Calculated properties

[PBE0] CeNaP₂Se₆ (#14): calculated minimum vertical gap between the valence and conduction bands = 3.74 eV
[LAK] cadmium chloride (#166): calculated minimum vertical gap between the valence and conduction bands = 4.28 eV [experimental value: band gap 6.4 eV (single crystal, near-normal-incidence reflectance)]
[HISS] cesium germanium iodide (#160), geometry optimized at the r²SCAN+rVV10 level: calculated minimum vertical gap between the valence and conduction bands = 1.26 eV [experimental value: band gap 1.6 eV]
[PBE+D3] α-sodium metavanadate: calculated minimum vertical gap between the valence and conduction bands = 3.23 eV [experimental value: band gap 3.1 eV (powder, 295 K, diffuse reflectance)]
[r2SCANh] BeAl6O10 (P21/c): calculated minimum vertical gap between the valence and conduction bands = 7.41 eV
[hybrid DFT (HSE06)] 6H-perovskite ZnBa₃Sb₂O₉: calculated minimum vertical gap between the valence and conduction bands = 4.21 eV
[PBE+D3] cesium mercury tin sulfide (Cs₂HgSn₃S₈) (#19): calculated minimum vertical gap between the valence and conduction bands = 1.57 eV [experimental value: band gap 2.72 eV (orthorhombic)]
[B3LYP] PbFeO(BO3) (Pnma): calculated minimum vertical gap between the valence and conduction bands = 3.52 eV
[PBE+D3] Ba2BiInS5 (Cmc21): calculated minimum vertical gap between the valence and conduction bands = 1.81 eV
[B3LYP] rock-salt CsF (Fm-3m): calculated minimum vertical gap between the valence and conduction bands = 7.64 eV
[CAM-B3LYP] defect chalcopyrite cadmium indium telluride (#82), geometry optimized at the r²SCAN+rVV10 level: calculated minimum vertical gap between the valence and conduction bands = 3.94 eV [experimental value: smallest direct gap 1.25 eV]
[G0W0@r2SCAN] thallium mercury telluride (Tl₂Hg₃Te₄) (#15), geometry optimized at the r²SCAN+rVV10 level: calculated minimum vertical gap between the valence and conduction bands = 1.42 eV [experimental value: optical gap 0.9 eV (at an unstated temperature)]
[G0W0@r2SCAN] spinel Sn3N4 (Fd-3m), on the r2SCAN structure: calculated minimum vertical gap between the valence and conduction bands = 1.63 eV [experimental value: band gap 1.55 eV (γ, spinel)]
[HSE06, corrected for spin-orbit coupling] orthorhombic perovskite strontium hafnate (#62): calculated minimum vertical gap between the valence and conduction bands = 5.76 eV [experimental value: SrHfO3 (Pnma): band gap 6.1 eV (film, spectroscopic ellipsometry)]
[r2SCANh] rock-salt magnesium sulfide (#225): calculated minimum vertical gap between the valence and conduction bands = 5.24 eV
[r2SCANh] crocoite (lead chromate), r2SCAN-optimized structure: calculated minimum vertical gap between the valence and conduction bands = 2.80 eV [experimental value: band gap 2.3 eV (monazite, monoclinic P21/n, optical absorption)]